We ran PBEsol on Co1 Mg6 Ni2 (P2, monoclinic) and found that its atomic volume is 16.6 Å³ per atom. We ran revTPSS on As1 O4 V1 (Cmcm, orthorhombic) (remark: doubtful: it includes the strain energy of another functional's geometry) and found that its formation enthalpy is -1.61 eV/atom. When the (010) surface of Ba2LaSbO6 (C2/m) (6.1 Å film) is calculated with PBE0@PBE, the computed energy gap is 4.24 eV. When LaAg2 (Fd-3m) is calculated with PET-OMAD-S (machine-learned potential), the atomic volume is 22.2 Å³ per atom. When a neutral vacancy on the Al sublattice (site 1 of 2) in Al2 As2 Ba1 Sr1 (Pm, monoclinic) (24-atom cell, from the pure elements) is calculated with PET-MAD-S 1.6 (machine-learned potential), the formation enthalpy is -0.18 eV. We ran LDA on Ag1 Au1 Hg1 Si1 Te4 (I-4, tetragonal) and found that its formation enthalpy is -0.05 eV/atom. We ran LDA on Ge5 S1 Te4 (010) (Cm, monoclinic) (8.3 Å film) (remark: doubtful: it includes the strain energy of another functional's geometry) and found that its surface energy is 0.43 J m⁻². We ran rev-vdW-DF2 on fcc Co (001) (15.6 Å film) and found that its computed energy gap is 0.00 eV. Experiment gives bulk Co (A1, Fm-3m) a band gap of 0 eV (metallic, no gap). When Ag substituting for Pt in Li2PtH4 (I4/mmm) (1 in 4) is calculated with PET-OMAD-S+D3(BJ) (machine-learned potential), the ΔE_sub is 2.70 eV. When Ge2 N4 Si1 (010) (P21/m, monoclinic) (7.6 Å film) is calculated with HSE06@PBE, the computed energy gap is 2.17 eV. We ran MACE-MPA-0 (machine-learned potential) on As2 Ca1 Co1 Fe1 (I-4m2, tetragonal) (remark: doubtful: it relaxed to a cell whose proportions differ from the given one's by over 8%) and found that its softest optical mode frequency at q = 0 (negative if unstable) is 116.0 cm⁻¹. We ran HSE06@PBE on As1 Ga1 In2 P2 (010) (Imm2, orthorhombic) (12.3 Å film) and found that its computed energy gap is 1.58 eV. When Cu substituting for Fe in Fe (Fm-3m) (1 in 27) is calculated with PBEsol (remark: doubtful), the density of states within about 0.4 eV of the Fermi energy is 1.590 states/eV per atom. When Al6 Hf1 Zr1 (100) (I4mm, tetragonal) (8.0 Å film) is calculated with PBEsol, the surface energy is 1.87 J m⁻². When a neutral N vacancy (site 5 of 6) in GaAl2N3 (P3m1) (48-atom cell) is calculated with PBEsol, the computed widest band gap in the vicinity of the Fermi level is 2.336 eV and the computed E_gap (HOMO-LUMO) is 0.000 eV. Experimentally, GaAl2N3 (alloy, P63mc) has a band gap of 4.87 eV (film, optical transmittance and reflectance). When Mo1 N2 W1 (P3m1, trigonal) is calculated with r²SCAN, the density of states within about 0.2 eV of the Fermi energy is 0.627 states/eV per atom and the average v_F is 3.781 10⁵ m/s. When a thin (100)-oriented layer of Al4 Ti1 (about 11 Å thick ({210} on the underlying cubic axes)) is calculated with PBE, the a-axis length is 3.279 angstrom, the unit cell dimension b is 6.842 angstrom, the mean nearest-neighbour (NN) spacing is 2.728 angstrom and the height difference Δz between the highest and lowest atoms is 10.04 angstrom. We ran SCAN on C2 Ca1 (001) (I4/mmm, tetragonal) (15.8 Å film) and found that its valence band maximum below the vacuum level is 6.39 eV. We ran PBE+D3(BJ) on a freestanding sheet of Bi4 Sb2 Te9 (Cm, monoclinic) (1 layer) and found that its cleavage energy E_cl is 0.44 J m⁻². When As2 Mn1 Nb1 (10-10) (P-3m1, trigonal) (12.4 Å film) is calculated with PBE, the surface energy is 1.04 J m⁻². We ran PBE on Nb6AsP5 (C2) and found that its computed E_gap (HOMO-LUMO) is 0.029 eV. We ran PBE on C2 Si1 Zr1 (10-10) (P63mc, hexagonal) (8.5 Å film) and found that its valence band maximum below the vacuum level is 3.10 eV. We ran PBEsol on a neutral S interstitial in Cd2 Mg1 S4 Zn1 (Pm, monoclinic) (under -1.2% of biaxial strain in the (001) plane ({10-10} on the underlying hexagonal axes), 32-atom cell, from the pure elements) and found that its formation enthalpy is 0.88 eV. We ran r²SCAN on Ge1 Te4 Zr1 (110) (Cmc21, orthorhombic) (7.7 Å film) and found that its computed energy gap is 0.52 eV. When Ge1 Te4 Zr1 (Cmc21) is measured, the optical gap is 0.5 eV (roughly, an indirect gap, at room temperature, from a Tauc plot, on bulk flakes).